DFT results

Calculations on chalcopyrite silver aluminum sulfide [I-42d] with RPBE yield a theoretical least direct gap of 1.94 eV. As measured, it has a band gap of 3.13 eV (single crystal, room-temperature gap).
Calculations on NaBa2Cu3S5 [C2/m] with r2SCAN meta-GGA yield a theoretical least direct gap of 1.02 eV.
With r2SCAN0, we obtain for B2 cesium iodide (geometry: r2SCAN-rVV10) a theoretical least direct gap of 6.14 eV. When it is measured, the band gap is 6.2 eV.
With HSE06 hybrid DFT, we obtain for jalpaite Ag3CuS2 (at the r2SCAN geometry) a theoretical least direct gap of 0.96 eV. In experiments on Ag3CuS2 (I41/amd), the band gap is 1.05 eV (tetragonal, 298 K, direct, approximate value).
Calculations on Tl2Cu2SnS4 [Ibam] with optB88-vdW yield a theoretical least direct gap of 0.62 eV.
Calculations on zircon-type lutetium orthovanadate [I41/amd] (at the r2SCAN geometry) with LAK yield a theoretical least direct gap of 3.45 eV. In the lab, it shows a band gap of 3.87 eV (luminescence excitation spectra).
Calculations on chalcopyrite cadmium silicon phosphide with vdW-DF-cx yield a theoretical least direct gap of 1.30 eV. In the lab, it shows a smallest direct gap of 2.65 eV (chalcopyrite, 293 K, thermoreflectance).
With RPBE, we obtain for mullite-type BiMn2O5 a theoretical least direct gap of 1.13 eV. Experiment gives BiMn2O5 (Pbam) a band gap of 1.2 eV (approximate value).